Sr-Ir compound SrIr2 (Fd-3m) | rVV10 | N(E) within ~0.2 eV of EF: 1.002 states/eV per atom
A15 Mo3Ge | GGA-PBE (remark: doubtful) | N(E) within ~0.2 eV of EF: 0.442 states/eV per atom
3R-CaSi2 (R-3m), uniaxial strain ∥ [11-20]: -1.2% | GGA-PBE | N(E) within ~0.2 eV of EF: 0.232 states/eV per atom | Fermi-surface average of vF: 4.062 10⁵ m/s | isotropically averaged Drude plasma energy: 2.427 eV | orientation-averaged ρλ product: 40.20 10⁻¹⁶ Ω m²
body-centered cubic Mo, under +3% shear between [001] and [110] | GGA-PBE | N(E) within ~0.2 eV of EF: 0.633 states/eV per atom | Fermi-surface average of vF: 7.743 10⁵ m/s | isotropically averaged Drude plasma energy: 8.513 eV | orientation-averaged ρλ product: 6.119 10⁻¹⁶ Ω m² | τ: 3.232 GPa; vs lab value: Mo (Im-3m): product of resistivity and mean free path 7.7 10⁻¹⁶ Ω m² (film, 295 K, by Fuchs' model, Fuchs-Sondheimer fit of resistivity against thickness); unstrained Mo (Im-3m): plasma energy 5.78 eV (from infrared Drude fit, optical)
rock-salt SnAs (Fm-3m) | PW91 | N(E) within ~0.2 eV of EF: 0.339 states/eV per atom | Fermi-surface average of vF: 14.23 10⁵ m/s | isotropically averaged Drude plasma energy: 8.477 eV | orientation-averaged ρλ product: 9.848 10⁻¹⁶ Ω m²
δ′-NbN (P63/mmc), at 12 GPa | r²SCAN | N(E) within ~0.2 eV of EF: 0.167 states/eV per atom | Fermi-surface average of vF: 4.836 10⁵ m/s | isotropically averaged Drude plasma energy: 3.248 eV | Drude plasma frequency for light polarized in the basal plane: 3.051 eV | Drude plasma energy ħω_p along the c axis: 3.610 eV | orientation-averaged ρλ product: 23.95 10⁻¹⁶ Ω m²; vs lab value: NbN (Fm-3m): plasma energy 8.89 eV (film, Drude-Lorentz fit to a published dielectric function), plasma energy 10.6 eV (film, ellipsometry)
Ta-Mo compound TaMo3 (P4/mmm) | GGA-PBE (remark: doubtful) | N(E) within ~0.2 eV of EF: 0.520 states/eV per atom
B2 MgAu (Pm-3m) | GGA-PBE | N(E) within ~0.2 eV of EF: 0.281 states/eV per atom | Fermi-surface average of vF: 13.44 10⁵ m/s | isotropically averaged Drude plasma energy: 8.842 eV | orientation-averaged ρλ product: 8.707 10⁻¹⁶ Ω m²
B2 TiRu (Pm-3m) | GGA-PBEsol | N(E) within ~0.2 eV of EF: 0.268 states/eV per atom | Fermi-surface average of vF: 6.644 10⁵ m/s | isotropically averaged Drude plasma energy: 4.975 eV | orientation-averaged ρλ product: 14.48 10⁻¹⁶ Ω m²
tetragonal HfH2 | GGA-PBEsol | N(E) within ~0.2 eV of EF: 0.167 states/eV per atom | Fermi-surface average of vF: 5.184 10⁵ m/s | arithmetic mean of the Voigt and Reuss shear moduli: 34.81 GPa | Young's modulus E in the Hill approximation: 97.26 GPa | elastic constant C11: 257.7 GPa | elastic constant C12: 114.4 GPa
ScGe (scandium germanide) (Cmcm) | r²SCAN | N(E) within ~0.2 eV of EF: 0.468 states/eV per atom | isotropically averaged Drude plasma energy: 3.983 eV | orientation-averaged ρλ product: 15.86 10⁻¹⁶ Ω m²
Ti-Al compound TiAl (Pnma) | GGA-PBEsol | N(E) within ~0.2 eV of EF: 0.630 states/eV per atom
Ir2P (iridium phosphide) (Fm-3m) | GGA-PBEsol | N(E) within ~0.2 eV of EF: 0.297 states/eV per atom | Fermi-surface average of vF: 9.979 10⁵ m/s | arithmetic mean of the Voigt and Reuss shear moduli: 103.1 GPa | Young's modulus E in the Hill approximation: 278.2 GPa | elastic constant C11: 637.5 GPa | elastic constant C12: 141.4 GPa
NbTaMo (I4mm), on the lattice of NbWMo | GGA-PBEsol | N(E) within ~0.2 eV of EF: 0.823 states/eV per atom | Fermi-surface average of vF: 5.645 10⁵ m/s | isotropically averaged Drude plasma energy: 7.715 eV | Drude plasma frequency for light polarized in the basal plane: 8.137 eV | Drude plasma energy ħω_p along the c axis: 6.794 eV | orientation-averaged ρλ product: 5.938 10⁻¹⁶ Ω m²
Al-Ni compound AlNi (R-3m) | GGA-PBEsol | N(E) within ~0.2 eV of EF: 0.393 states/eV per atom | Fermi-surface average of vF: 6.399 10⁵ m/s | isotropically averaged Drude plasma energy: 6.356 eV | Drude plasma frequency for light polarized in the basal plane: 5.438 eV | Drude plasma energy ħω_p along the c axis: 7.876 eV | orientation-averaged ρλ product: 9.127 10⁻¹⁶ Ω m²
B2 ScPt (Pm-3m) | GGA-PBE | N(E) within ~0.2 eV of EF: 0.589 states/eV per atom | Fermi-surface average of vF: 7.585 10⁵ m/s
blue gold (AuIn2), (001) biaxial strain, ε = -0.8% | GGA-PBEsol | N(E) within ~0.2 eV of EF: 0.342 states/eV per atom | Fermi-surface average of vF: 11.54 10⁵ m/s | isotropically averaged Drude plasma energy: 7.358 eV | Drude plasma frequency for light polarized in the basal plane: 7.272 eV | Drude plasma energy ħω_p along the c axis: 7.526 eV | orientation-averaged ρλ product: 11.15 10⁻¹⁶ Ω m²
CsCl-type LiAg (Pm-3m) | PBE+SOC | N(E) within ~0.2 eV of EF: 0.291 states/eV per atom
δ-Al3Ni2 (P-3m1) | LDA (VWN) | N(E) within ~0.2 eV of EF: 0.259 states/eV per atom
C15 HfZn2 (Fd-3m), (001) biaxial strain, ε = -0.8% | LDA | N(E) within ~0.2 eV of EF: 1.091 states/eV per atom | strain energy Es: 1.690 meV/atom | half-trace of the in-plane stress tensor (compression negative): -2.340 GPa
NbGa3 (I4/mmm) | r²SCAN | N(E) within ~0.2 eV of EF: 0.138 states/eV per atom | isotropically averaged Drude plasma energy: 2.147 eV | Drude plasma frequency for light polarized in the basal plane: 2.081 eV | Drude plasma energy ħω_p along the c axis: 2.275 eV | orientation-averaged ρλ product: 50.64 10⁻¹⁶ Ω m² | resistivity–mean free path product in the basal plane: 56.83 10⁻¹⁶ Ω m²
Hf2CP (P-3m1) | GGA-PBEsol | N(E) within ~0.2 eV of EF: 0.522 states/eV per atom | Fermi-surface average of vF: 3.405 10⁵ m/s | arithmetic mean of the Voigt and Reuss shear moduli: 80.77 GPa | Young's modulus E in the Hill approximation: 211.6 GPa | elastic constant C11: 323.9 GPa | elastic constant C12: 112.6 GPa
hcp Ag (P63/mmc) | vdW-DF-C09 | N(E) within ~0.2 eV of EF: 0.282 states/eV per atom | Fermi-surface average of vF: 13.29 10⁵ m/s
Ag2CuAl (I-4m2) | GGA-PBE | N(E) within ~0.2 eV of EF: 0.313 states/eV per atom